{"compound": "Al₃Co₂La", "space_group": "#191", "method": "r2SCAN", "energy of formation [eV/atom]": -0.4}
{"compound": "Cs2InAsTe", "space_group": "Pbcm", "method": "r²SCAN+rVV10, with faces that a learned potential relaxed and DFT didn't", "formation energy of a 5 nm particle, from slabs that a learned potential relaxed and DFT didn't [eV per atom]": -0.752}
{"compound": "SnF₂", "space_group": "#107", "method": "r2SCAN", "volume [Å³/atom]": 19, "measured": "SnF2 (P212121): volume = 18.11 Å³/atom (diffraction)"}
{"compound": "TiCu₁₆Y₇O₃₂", "space_group": "#1", "method": "HSE06", "remark": "the magnetic order is undecided", "net moment [μB/atom]": 0.2}
{"compound": "V5B6", "space_group": "Cmmm", "system": "(131) surface", "method": "r2SCAN", "surface energy [J/m2]": 3.2}
{"compound": "(C16H17ONSe)(C16H17O2N)", "space_group": "P1", "system": "(10-1) surface", "method": "r²SCAN+D4", "surface energy [J/m2]": 0.1}
{"compound": "Al₂SbAs", "space_group": "#5", "method": "r²SCAN+rVV10", "computed least direct gap [eV]": 1.48}
{"compound": "Pt₃Mg", "space_group": "#166", "method": "r²SCAN+rVV10", "energy of formation [eV/atom]": -0.4, "measured": "Pt3Mg (Pm-3m): formation enthalpy = -178 kJ/mol (at 298 K, by solution calorimetry)"}
{"compound": "CuSrSi", "space_group": "#194", "system": "slab: large", "method": "r2SCAN", "remark": "−1.08 eV on another face", "adsorption energy of N2 by r2SCAN [eV]": -0.39}
{"compound": "Ta₈SbSe", "space_group": "#99", "method": "r2SCAN", "density [g/cm³]": 14.18, "cohesive energy [eV/atom]": 7.06, "states at Fermi level [per eV per atom]": 0.719}
{"compound": "Pa₄LuGd₃O₁₆", "space_group": "#115", "method": "r2SCAN", "density [g/cm³]": 9.73, "energy above competing phases [meV/atom]": 3, "cohesive energy [eV/atom]": 7.61}
{"compound": "TiHf₆ScN₁₀", "space_group": "#2", "method": "r2SCAN", "bulk modulus [GPa]": 198}
{"compound": "RhPrGe₂", "space_group": "#63", "method": "r2SCAN", "volume [Å³/atom]": 20}
{"compound": "AlInF₄", "space_group": "#9", "method": "r2SCAN", "net moment [μB/atom]": 0.0}
{"compound": "TlIn₂(OH)F₈·H₂O", "space_group": "#11", "method": "HSE06+D3", "net moment [μB/atom]": 0.0}
{"compound": "Tc₄Mo₁₈Nb₃S₄₇", "space_group": "#143", "method": "r²SCAN+rVV10", "volume [Å³/atom]": 18}
{"compound": "Ge₂WO₆", "space_group": "#65", "method": "r²SCAN+rVV10", "volume [Å³/atom]": 10}
{"compound": "CuSm₂RbS₄", "space_group": "#63", "method": "r²SCAN+rVV10", "bulk modulus [GPa]": 58}
{"compound": "CrB-type PtHf (131) surface", "method": "r2SCAN", "surface energy [J/m2]": 2.0}
{"compound": "wurtzite InSb", "method": "HSE06", "computed least direct gap [eV]": 0.36, "measured": "InSb (F-43m): band gap = 0.16 eV"}
{"compound": "Ir3O7", "space_group": "P21/c", "method": "r2SCAN", "shear modulus [GPa]": 86, "Young's modulus [GPa]": 226}
{"compound": "Ba2AlNbO6", "space_group": "Fm-3m", "method": "r2SCAN", "density [g/cm³]": 6.42, "energy above competing phases [meV/atom]": 10, "cohesive energy [eV/atom]": 6.34}
{"compound": "Ni₂Zr₃Si₃", "space_group": "#62", "method": "r2SCAN", "density [g/cm³]": 5.95, "energy above competing phases [meV/atom]": 181, "cohesive energy [eV/atom]": 5.82, "states at Fermi level [per eV per atom]": 0.43}
{"compound": "Pd₄Sb₇P", "space_group": "#146", "method": "r2SCAN", "energy of formation [eV/atom]": -0.3}